First-principles data

According to PBEsol, a (100) slab of PtNiSi2 (Pmn21) (film thickness 3.5 Å) has a work function of 4.59 eV.
At the rev-vdW-DF2 level, a (100) slab of Li2AgCd (F-43m) (film thickness 11.4 Å) shows a calculated band gap of 0.00 eV.
At the PBEsol level, a (100) slab of VCoSi (Pnma) (film thickness 11.8 Å) shows a density of states within about 0.2 eV of the Fermi level of 0.742 states/eV per atom.
At the PBEsol level, a sheet of BiSb3Se6 shows an energy of formation of -0.27 eV per atom.
According to PBE, Te_{I} in wurtzite LiI (1/18 substitution) has a calculated widest gap near the Fermi level of 3.199 eV and a calculated gap between filled and empty levels of 0.452 eV. In the lab, LiI (P63mc) shows an optical gap of 6.12 eV (film, exciton spectrum).
According to PBEsol, InAlO3 (P63/mmc) has a lattice constant a of 3.258 Å, a lattice constant c of 11.91 Å, a density of 5.758 g/cm³, a mean distance to the nearest neighbour of 1.943 Å and a shortest distance between two atoms of 1.881 Å.
At the PBEsol+D3(BJ) level, a (110) slab of Na2HF (P4/mmm) (film thickness 9.4 Å) shows a calculated smallest direct gap of 3.794 eV.
At the PBE level, GaAl3B2N6 (Cm) shows a static permittivity of 13.7.
According to HSE06, Sn2GeSb6S3Te9 (Cm) (remark: doubtful: it includes the strain energy of another functional's geometry) has an energy of mixing from GeSb2STe3 and SnSb2STe3 in the R3m structure of -0.772 meV/atom.
At the r2SCAN level, a free-standing 2D crystal of Zn2PBr (R3m) (1-layer slab) (remark: doubtful) shows an electron affinity of 3.43 eV.
According to PBEsol, a (11-20) slab of MgZnTe2 (P3m1) (film thickness 4.4 Å) has an electron affinity of 3.02 eV.
According to PBEsol, In substituting for Sn in normal spinel Mg2SnO4 (Fd-3m) (1 in 4) (remark: doubtful: the moment doesn't fit the electron count, so bands are partly filled on this k-mesh) has a calculated widest gap near the Fermi level of 1.913 eV and a calculated gap between filled and empty levels of 0.000 eV.